Within BEEF-vdW, a neutral missing manganese atom (V(Mn)) (site 2 of 2) in Mn2FeCo (I-4m2, tetragonal) (32 atoms/cell) (remark: doubtful) is found to have a density of states N(E) averaged over approximately E_F ± 0.4 eV of 1.169 states/eV per atom, a spin polarization near E_F of 6.38 %, a net magnetic moment of the simulation cell (spin only) of 8.956 Bohr magnetons and a maximum local spin moment of 2.050 Bohr magnetons. Within r²SCAN, PdAu6In2(100) surface (C2/m, monoclinic) (8.9 Å slab) (remark: doubtful) is found to have a density of states N(E) averaged over approximately E_F ± 0.2 eV of 0.265 states/eV per atom. The (010) surface of VGaO3 (Cmcm) (12.1 Å film) was studied in HSE (remark: not the ground state), where its calculated energy band gap equals 2.9 eV. A neutral aluminum-on-silver antisite defect (Al(Ag)) (site 4 of 4) in Ag2Al (Cm, monoclinic) (36 atoms/cell) was studied in HISS, where its density of states N(E) averaged over approximately E_F ± 0.4 eV equals 0.227 states/eV per atom. Within r²SCAN, HgIn2PbI3Cl (Cm, monoclinic) is found to have a calculated energy band gap of 1.3 eV. A free-standing 2D crystal of GeS (germanium monosulfide) (P3m1, trigonal) (2 layers thick) was studied in EV93 (remark: doubtful), where its electron affinity equals 4.5 eV. As measured, GeS (Pnma) has an electron affinity of 4.11 eV (photoemission ionisation energy minus band gap). A neutral scandium-on-potassium antisite defect (Sc(K)) in K2ScRuO6 (Fm-3m, cubic) (40-atom supercell, elemental reference states) was studied in DFT-LDA (remark: doubtful: it includes the strain energy of another functional's geometry), where its energy of formation equals -4.4 eV. Hf5TiN5(100) surface (C2/m, monoclinic) (4.7 Å slab) was studied in PET-OMAD-S (machine-learned potential), where its surface energy equals 3.0 J m⁻². Within r²SCAN, CdHg2Zn2Te5(010) surface (R3m, rhombohedral) (6.7 Å slab) is found to have a calculated energy band gap of 1.5 eV. Within HSE, NbCoAl(010) surface (Pnma, orthorhombic) (3.9 Å slab) is found to have a calculated energy band gap of 0.0 eV. IrGeSe (P21) was studied in HSE12s, where its calculated E_g^dir equals 1.520 eV. Within HSE, CoCu3Sn6(001) surface (P21/c, monoclinic) (9.1 Å slab) is found to have an electron work function of 4.2 eV. Within HSE, NbWB(100) surface (Cmcm, orthorhombic) (9.7 Å slab) is found to have a calculated energy band gap of 0.0 eV. Within optPBE-vdW, Hf2Nb2Zn(110) surface (I4/mmm, tetragonal) (4.7 Å slab) is found to have a density of states N(E) averaged over approximately E_F ± 0.2 eV of 1.184 states/eV per atom. Within r2SCAN+D3(BJ), In2S5 (Cc, monoclinic) is found to have a calculated widest DOS gap near the Fermi level E_F of 1.353 eV and a calculated occupied-unoccupied gap of 1.353 eV. Within HSE, a neutral rhodium-on-gold antisite defect (Rh(Au)) (site 2 of 2) in YRhAu2 (I-4m2, tetragonal) (32-atom supercell, elemental reference states) (remark: doubtful: it includes the strain energy of another functional's geometry) is found to have an energy of formation of 0.7 eV. Sc2Te3 (scandium(III) telluride) (R-3c, rhombohedral) was studied in optPBE-vdW (remark: doubtful: it includes the strain energy of another functional's geometry), where its ΔH_f equals -1.2 eV atom⁻¹. TiSiC2 (P3m1, trigonal) was studied in GLLB-SC (remark: doubtful), where its CBM effective mass equals 0.38 m_0. Within evGW0@r2SCAN, a free-standing 2D crystal of Na2HfI6 (R-3, rhombohedral) (1-layer-thick film) is found to have a calculated energy band gap of 5.6 eV. Pt7Ga2Sn (I4/mmm, tetragonal) was studied in PET-MAD-S 1.6 (machine-learned potential), where its elastic constant C44 equals 62.28 GPa, its ν_H equals 0.357, its polycrystalline longitudinal sound velocity equals 3.942 km s⁻¹, its polycrystalline transverse sound velocity equals 1.856 km s⁻¹ and its θ_D from the mean sound velocity equals 244.9 K. The (001) surface of Au5Cu2 (C2/c) (7.3 Å film) was studied in GGA-PBEsol (remark: doubtful: the cells may differ in a second way, such as a distortion that only some of them made, so their differences needn't come from the stated change), where its electron work function equals 5.0 eV. Within HSE12, HfWPd2Si2 (Pmn21, orthorhombic) is found to have an average volume per atom of 15 A^3/atom. Within HSE, Mg2RhBiO6 (R3, rhombohedral) is found to have a calculated widest DOS gap near the Fermi level E_F of 1.399 eV and a calculated occupied-unoccupied gap of 1.051 eV. A neutral In vacancy (site 5 of 6) in In3GaSe2S2 (P3m1) (48-atom cell) was studied in DD-r2SCANH, where its calculated occupied-unoccupied gap equals 0.000 eV. Within HSE, a neutral native scandium interstitial (Sc(i)) in Sc6As3PS2 (C2/m, monoclinic) (36-atom supercell, elemental reference states) (remark: doubtful: it includes the strain energy of another functional's geometry) is found to have an energy of formation of 4.8 eV. Within r²SCAN, a scandium substitutional on tantalum (Sc(Ta)) in TaNbMo2C2 (P3m1, trigonal) (1 in every 4 substituted) is found to have an a-axis lattice constant of 3.098 Å, a unit-cell edge length c of 9.587 Å, an average distance from the dopant site to its 3 nearest neighbors of 2.242 Å and a change in average atomic volume of 0.777 %. KAlTi2O6(100) surface (C2/c, monoclinic) (8.4 Å slab) was studied in GGA-PBEsol, where its surface energy equals 1.3 J m⁻². A tantalum substitutional on tin (Ta(Sn)) in Ti3Sn (Pm-3m, cubic) (1 in every 8 substituted) was studied in HISS, where its density of states N(E) averaged over approximately E_F ± 0.4 eV equals 0.777 states/eV per atom. Within r2SCAN+rVV10, CoAg2Cu (Pmm2, orthorhombic) (remark: doubtful: it includes the strain energy of another functional's geometry) is found to have a ΔH_f of 0.3 eV atom⁻¹. The (110) surface plane of linzhiite (iron disilicide) (7.6 Å slab) was studied in MACE-MPA-0 (machine-learned potential), where its surface energy equals 1.6 J m⁻². K3InBr4 (I4/mmm, tetragonal) was studied in HSE, where its calculated energy band gap equals 3.3 eV. CoNi3Cu4 (R3m, rhombohedral) was studied in MACE-MPA-0 (machine-learned potential), where its ΔH_f equals 0.0 eV atom⁻¹.